At the HSE06 hybrid DFT level, ordered Sc$_{0.5}$Ga$_{0.5}$N (Pmn2$_1$) (on the lattice of ScInN2) shows a calculated smallest direct gap of 2.980 eV. According to r2SCAN0+SOC, Mg$_3$Cd$_4$S$_5$Se$_2$ (R3m) (on the lattice of Mg3Zn4S5Se2) has a calculated smallest direct gap of 3.867 eV. According to HSE06 hybrid DFT, BiGaF$_6$ (R-3) has a calculated smallest direct gap of 6.654 eV and a hole mass (harmonic mean over directions) of 1.453 m_e. According to DFT (PBEsol), CsRbGeBr$_4$ (I4mm) (+2% biaxial strain in the (110) plane) has a calculated smallest direct gap of 1.046 eV. According to DSH, ordered CdS$_{0.2}$Te$_{0.8}$ (Imm2) has a calculated smallest direct gap of 1.623 eV. At the HSE06 hybrid DFT level, PbSnSeS (Pmm2) (+3% biaxial strain in the (100) plane) shows a calculated smallest direct gap of 0.195 eV. According to AM05, LaInCu$_2$O$_4$ (P-3m1) has a calculated smallest direct gap of 0.448 eV. At the HISS level, MgZn2S3 (Imm2) shows a calculated smallest direct gap of 4.250 eV. As measured, Bi2OS2 (P4/nmm) has an optical gap of 0.99 eV (from a Tauc plot that assumes a direct transition, at an unstated temperature, by diffuse reflectance, on a powder). At the HSE06+D3(BJ) level, Bi$_2$OS$_2$ (C2/m) shows a calculated smallest direct gap of 2.056 eV. According to DD-PBE0, La2H2ClI3 (P3m1) (on the lattice of Y2H2ClI3) has a calculated smallest direct gap of 4.277 eV. According to HSE06 hybrid DFT, RbNbSe$_3$ (Cmc2$_1$) (+1% biaxial strain in the (001) plane) has a calculated smallest direct gap of 0.542 eV, an energy relative to the unstrained cell of 0.606 meV/atom and a mean in-plane stress, positive in tension of 0.315 GPa. According to r2SCANh, ordered MgP$_{0.5}$Sb$_{1.5}$ (Cmc2$_1$) has a calculated smallest direct gap of 1.007 eV. At the HSE06 hybrid DFT level, Bi2O2S (P-3m1) (-2% biaxial strain in the (0001) plane) shows a calculated smallest direct gap of 2.960 eV, an energy relative to the unstrained cell of 7.691 meV/atom and a mean in-plane stress, positive in tension of -3.305 GPa. According to HSE06 hybrid DFT, NaAg$_3$ZrSe$_4$ (P-43m) (+1% biaxial strain in the (111) plane) has a calculated smallest direct gap of 2.659 eV. According to DD-r2SCANH, SnBiO$_2$I (I4mm) has a calculated smallest direct gap of 2.902 eV. According to DD-r2SCANH, KLi$_2$F$_3$ (I4/mmm) has a calculated smallest direct gap of 13.58 eV. At the HSE06 hybrid DFT level, Al5AsSb4 (R3m) (at 0.5 GPa) shows a calculated smallest direct gap of 1.086 eV. According to PBE0, ScInGaN3 (P3m1) (+1.5% uniaxial strain along [0001]) has a calculated smallest direct gap of 3.419 eV. At the PBEsol+SOC level, FrCsPb$_2$F$_6$ (Fm-3m) shows a calculated smallest direct gap of 1.830 eV. In experiments on InGaO3 (β-Ga2O3 type, C2/m), the band gap is 3.3 eV (approximate). At the CAM-B3LYP level, hexagonal InGaO$_3$ (P6$_3$/mmc) shows a calculated smallest direct gap of 6.636 eV. At the HSE06 hybrid DFT level, ordered Sc$_{0.5}$Al$_{0.5}$N (I4$_1$/amd) (-0.75% biaxial strain in the (001) plane) shows a calculated smallest direct gap of 2.230 eV. At the HSE06 hybrid DFT level, CdZn$_2$SSe$_2$ (Cm) (+1% uniaxial strain along [100]) shows a calculated smallest direct gap of 2.086 eV. At the PBEsol+D3 level, AuAlS$_2$ (C2/c) (+1.5% biaxial strain in the (001) plane) shows a calculated smallest direct gap of 1.060 eV. At the evGW@r2SCAN level, H$_2$HgNCl (Pmma) (+0.5% uniaxial strain along [010]) shows a calculated smallest direct gap of 5.620 eV.